Task: estimate the SOGGA11 result for trigonal Hf₂MoSiC₄ (space group No. 156) (P3m1-ordered, unlike-pair fraction 20%) (remark: doubtful: it includes the strain energy of another functional's geometry).
Answer: energy per atom referenced to the P3m1-ordered phase with 40% unlike pairs 9.375 meV per atom

Q: What does rSCAN give for tetragonal Sr₂IrPtSi₂ (space group No. 115) (strained +1.8% in shear between [100] and [001])?
A: The density of electronic states g(E) within roughly 0.2 eV on either side of the Fermi level is 0.303 states/eV per atom.

Q: What does AM05 give for LiSc2BiO6 (space group R3) (-2.25% biaxial strain in the (0001) plane, other dimensions held)?
A: The theoretical band gap is 2.53 eV.

Q: What does DFT (PBEsol) give for AlGaV2O8 (space group Cm)?
A: The formation enthalpy is -2.43 eV/atom.

Task: estimate the rSCAN result for cubic LiNbRhIn (space group No. 216).
Answer: cell volume per atom 15.7 A^3/atom

Q: What does TM give for cubic Ti₂Cu (space group No. 227)?
A: The theoretical band gap is 0.00 eV.

Task: estimate the HSE06 hybrid DFT result for Zr5Al2Ge3 (space group R-3m).
Answer: theoretical band gap 0.00 eV

Q: What does PET-OMAD-S (machine-learned potential) give for orthorhombic Y₃Sb₂Se (space group No. 71)?
A: The cell volume per atom is 26.7 A^3/atom.

Task: estimate the DFT-LDA result for orthorhombic MgTa₂S₄ (space group No. 44) (pressure: 16 GPa) (remark: doubtful: the gap is so narrow that the bands may be crossed or inverted).
Answer: theoretical band gap 0.09 eV

Task: estimate the HSE06+D3 result for C16H10ZnN4O2 (space group P-1) (at 6 GPa).
Answer: theoretical direct band gap 3.117 eV

Task: estimate the r2SCAN+D3(BJ) result for hexagonal TaMo₃Se₈ (space group No. 187) (under biaxial strain of +0.8% in the (0001) plane).
Answer: theoretical band gap 0.00 eV

Q: What does HSE12s give for AgAlS2 (space group Pna21) (-1.5% uniaxial strain along [001])?
A: The cell volume per atom is 21.4 A^3/atom.
In the lab, unstrained AgAlS2 (P3m1) shows a volume of 18.14 Å³/atom (diffraction).

Q: What does DFT (PBEsol) give for stannite-type Cu₂CdSnTe₄ (ε = +3% along [110], all other strain components zero)?
A: The theoretical band gap is 0.00 eV.

Task: estimate the DFT (PBEsol) result for orthorhombic AgZn₂GaO₄ (space group No. 42) (remark: doubtful: it relaxed to a cell whose proportions differ from the given one's by over 8%).
Answer: density of electronic states g(E) within roughly 0.4 eV on either side of the Fermi level 0.307 states/eV per atom

Q: What does HSE06 hybrid DFT give for Ta3Ag (space group Cmmm) (at 8 GPa)?
A: The density of electronic states g(E) within roughly 0.2 eV on either side of the Fermi level is 0.605 states/eV per atom, the mean Fermi velocity ⟨vF⟩ is 4.943 10⁵ m/s, the shear modulus (VRH average) is 61.42 GPa, the Hill-averaged Young's modulus is 167.5 GPa, the Hill-averaged Poisson ratio is 0.363 and the speed of sound (longitudinal, polycrystalline) is 4.258 km/s.

Q: What does DFT (PBEsol) give for cubic UNi₄Zn (space group No. 216) (under biaxial strain of +2.4% in the (001) plane)?
A: The cell volume per atom is 13.1 A^3/atom.

Q: What does rev-vdW-DF2 give for trigonal Ge₃S₅Te (space group No. 156)?
A: The formation enthalpy is -0.26 eV/atom.

Q: What does DFT (PBEsol) give for VNiSi (space group Pnma) (+1.2% uniaxial strain along [001])?
A: The cell volume per atom is 11.9 A^3/atom.

Task: estimate the DFT-LDA result for cubic Lu₄P₃Bi (space group No. 221).
Answer: bulk modulus K 92 GPa

Q: What does SevenNet-0 (machine-learned potential) give for hexagonal ordered Ba₂Au₂As₀.₅P₀.₅Bi (space group No. 187) (remark: without LO-TO splitting)?
A: The maximum zone-center phonon frequency (no LO-TO splitting) is 138 cm⁻¹.

Task: estimate the HSE06 hybrid DFT result for tetragonal Ca₃Sc₂O₆ (space group No. 139).
Answer: density 3.371 g cm⁻³, mean NN distance 2.069 angstrom, lattice parameter a 3.984 angstrom, lattice parameter c 19.00 angstrom and mean distance between the scandium site and the 5 closest atoms 2.011 angstrom

Task: estimate the DFT-LDA result for rhombohedral TlHF₂ (space group No. 166).
Answer: lowest zone-center optical phonon frequency (negative if imaginary) 98.41 cm⁻¹

Q: What does r2SCAN meta-GGA give for NiGe2 (space group Cmce) (+1% biaxial strain in the (010) plane) (remark: doubtful)?
A: The energy relative to the unstrained structure is 2.003 meV per atom.

Q: What does HSE06 hybrid DFT give for rhombohedral Nb₆Ti₇ (space group No. 166) (remark: doubtful: it relaxed to a cell whose proportions differ from the given one's by over 8%)?
A: The density of electronic states g(E) within roughly 0.4 eV on either side of the Fermi level is 0.987 states/eV per atom.